Calculated properties

PBE+D3(BJ) gives a neutral Cl vacancy (2-fold site) in ZrCl4 [P2/c] (30-atom cell, Zr-rich) a defect formation energy of 1.42 eV. PBE0@PBE gives a neutral vacancy on the Te sublattice (next to 6 Bi) in Bi₃SbS₂Te₄ [Cm, No. 8] (calculated in a cell of 30 atoms) a calculated widest gap near the Fermi level of 1.159 eV and a calculated gap between filled and empty levels of 1.159 eV. PBEsol gives the indium gallium aluminum nitride InGa₄AlN₆ [P3m1, No. 156] a shear modulus (Hill average) of 94.74 GPa, a Young's modulus (Hill average) of 241.3 GPa, an elastic constant C11 of 312.9 GPa and an elastic constant C12 of 118.4 GPa. LDA gives the (110) facet of LaSO [Cmce, No. 64] (10.9 Å thick) an electron affinity of 1.91 eV. TPSS gives the (001) facet of lanthanum niobium oxide LaNbO₄ [I4₁/a, No. 88] (5.9 Å thick) an ionization energy of 6.81 eV. r2SCAN predicts that HfGeSi₂O₈ [I4̄m2, No. 119] has an energy of formation of -2.68 eV/atom. PBEsol gives In3GaO6 [R32] a volume of 12.0 Å³/atom. GLLB-SC predicts that the (010) facet of GaIn₂P₂As [Imm2, No. 44] (18.4 Å thick) has a calculated band gap of 1.64 eV. HSE06@PBE gives the (110) surface of Ta2O5 [Cmmm] (11.1 Å film) a calculated smallest direct gap of 4.668 eV. Measurements on bulk Ta2O5 (Amm2) find a band gap of 4.0 eV (powder, diffuse reflectance). rSCAN gives SnPt₃PdTi₄Si₃ [R3m, No. 160] a mean electron mass of 0.78 m_e. PBE predicts that the Au-Cu-Sn compound AuCuSn₂ [P3̄m1, No. 164] has a density of states within about 0.2 eV of the Fermi level of 0.326 states/eV per atom, a mean Fermi velocity of 11.45 10⁵ m/s, a shear modulus (Hill average) of 23.48 GPa, a Young's modulus (Hill average) of 63.63 GPa, an elastic constant C11 of 91.80 GPa and an elastic constant C12 of 66.16 GPa. PBE gives the (110) surface of MoNiSi [F-43m] (4.0 Å film) a mean distance to the nearest neighbour of 2.350 Å, a distance between the film's outermost nuclei of 2.140 Å and a shortest distance between two atoms of 2.324 Å. HSE06 predicts that the (010) surface of InTe [C2/m] (4.4 Å film) has an ionization energy of 5.43 eV. PBEsol gives a neutral vacancy on the Mn sublattice (13-fold site) in manganese arsenide Mn₂As [P4/nmm, No. 129] (calculated in a cell of 24 atoms) a density of states within about 0.4 eV of the Fermi level of 0.733 states/eV per atom, a spin polarisation near the Fermi level of -16.65 %, a net spin moment of the cell of 36.35 μB and a largest spin moment on one atom of 3.021 μB. PBE predicts that In2O3 [C2/m] (remark: doubtful: it includes the strain energy of another functional's geometry) has an energy of formation of -1.46 eV/atom. Experiment gives In2O3 (Ia-3) a formation enthalpy of -221.3 kcal/mol (298 K). PBEsol predicts that a neutral Ni vacancy in breithauptite (NiSb) [P63/mmc] (48-atom cell, Sb-rich) (remark: doubtful: it includes the strain energy of another functional's geometry) has a defect formation energy of 0.28 eV. HSE06 gives the (112̄0) facet of magnesium cadmium zinc oxide Mg₂CdZnO₄ [P3m1, No. 156] (8.3 Å thick) a calculated band gap of 3.06 eV. r2SCAN predicts that a sheet of bismuth telluride Bi₂Te₃ [R3̄m, No. 166] (2-layer-thick film) has an electron affinity of 4.32 eV. Measurements on Bi2Te3 (R-3m) find an electron affinity of 5.2 eV. PBE gives NbTaAsP [Cm, No. 8] (remark: doubtful) a shear modulus (Hill average) of 98.62 GPa, a Young's modulus (Hill average) of 250.6 GPa and a Poisson's ratio (Hill average) of 0.271. MACE-MPA-0 (machine-learned potential) predicts that the (010) facet of titanium tantalum niobium oxide TiTa₂NbO₈ [Imm2, No. 44] (6.9 Å thick) has a surface energy of 0.68 J/m2. HSE06@PBE gives the (010) surface of Ga4PAsSb2 [Cm] (10.3 Å film) an electron affinity of 3.91 eV. PBE gives the (100) surface of Ge4Si [C2/m] (11.6 Å film, hydrogen-capped) an electron affinity of 3.77 eV. PET-OMAD-S (machine-learned potential) predicts that LiSrSb [Pnma] has an energy of formation of -0.99 eV/atom. PBEsol gives the (100) facet of Fe-Ni compound Fe₂Ni₃ [C2/m, No. 12] (10.7 Å thick) a density of states within about 0.2 eV of the Fermi level of 1.004 states/eV per atom, a spin polarisation near the Fermi level of -67.48 % and a largest spin moment on one atom of 2.890 μB. PET-MAD-S 1.6+D3(BJ) (machine-learned potential) predicts that the (112̄0) facet of gallium aluminum phosphide GaAl₂P₃ [P3m1, No. 156] (3.9 Å thick) has a surface energy of 0.91 J/m2. PET-MAD-S 1.6 (machine-learned potential) predicts that the (11-20) surface of AlInO3 [R3c] (5.2 Å film) has a surface energy of 1.40 J/m2. LDA predicts that the (11-20) surface of w-BN [P63mc] (6.4 Å film) has an ionization energy of 6.78 eV. PBEsol predicts that a Se-for-Cl substitution in KCsHCl [P4mm, No. 99] (1 out of 8) has a substitution energy of 3.02 eV. PBE gives the (112̄0) facet of Li₂ClI [R3̄m, No. 166] (10.0 Å thick) a surface energy of 0.14 J/m2. PBE+D4 predicts that the (001) facet of alpha-cristobalite-like CO₂ [P4₁2₁2, No. 92] (5.6 Å thick) (remark: doubtful: it includes the strain energy of another functional's geometry) has a surface energy of -0.46 J/m2. PBE gives the (100) facet of Mg₆SiSnGe [Imm2, No. 44] (6.9 Å thick) a work function of 4.09 eV. PBEsol gives the indium gallium nitride InGaN₂ [Cm, No. 8] a mean electron mass of 0.06 m_e.